{"formula": "zinc-blende GaN", "sg": "F-43m", "case": "-1.2% biaxial strain in the (110) plane", "xc": "PBEsol+D3(BJ)", "static εr": 10.0, "experiment": "unstrained GaN (zincblende, F-43m): static permittivity 9.4 (300 K)"}
{"formula": "SrPbSn2O6", "sg": "Imm2", "xc": "DFT (PBEsol)", "static εr": 44.7}
{"formula": "LiGaSiSe4", "sg": "I-4", "xc": "DFT (PBEsol)", "static εr": 8.9}
{"formula": "ScS2", "sg": "C2/m", "xc": "DFT (r2SCAN)", "static εr": 13.7}
{"formula": "Mg4ZnCdO6", "sg": "C2/m", "xc": "DFT (r2SCAN)", "static εr": 15.5}
{"formula": "RbSrCO3F", "sg": "P-6m2", "xc": "DFT (r2SCAN)", "static εr": 6.9}
{"formula": "YSbO4", "sg": "I4_1/a", "xc": "r2SCAN+D3(BJ)", "static εr": 25.4}
{"formula": "Al2AsSb", "sg": "Pmn21", "xc": "DFT (PBEsol)", "remark": "doubtful", "static εr": 12.7}
{"formula": "YMoN3", "sg": "Ama2", "case": "+1.5% biaxial strain in (010), no Poisson relaxation", "xc": "DFT (r2SCAN)", "static εr": 28.0}
{"formula": "As2ZrO5", "sg": "Cmc2_1", "xc": "DFT (PBEsol)", "static εr": 11.4}
{"formula": "Bi2O2S", "sg": "Pnnm", "case": "at 4 GPa", "xc": "DFT (r2SCAN)", "static εr": 180.3}
{"formula": "Mg2RuH6", "sg": "Fm-3m", "xc": "DFT (PBEsol)", "static εr": 17.1}
{"formula": "Ba2SH2", "sg": "P-3m1", "case": "under an applied pressure of 1.5 GPa", "xc": "r2SCAN+D3(BJ)", "static εr": 9.6}
{"formula": "scheelite-type LuVO4", "sg": "I41/a", "case": "+2.4% biaxial strain in the (110) plane, other dimensions held", "xc": "DFT (PBEsol)", "static εr": 19.2}
{"formula": "K4H3F", "sg": "I4/mmm", "case": "under an applied pressure of 3 GPa", "xc": "DFT (r2SCAN)", "static εr": 5.5}
{"formula": "alpha-ZnP2", "sg": "P4_32_12", "case": "+1% (001) biaxial strain", "xc": "DFT (r2SCAN)", "static εr": 10.0, "experiment": "unstrained ZnP2 (P21/c): static permittivity 10.1 (along b)"}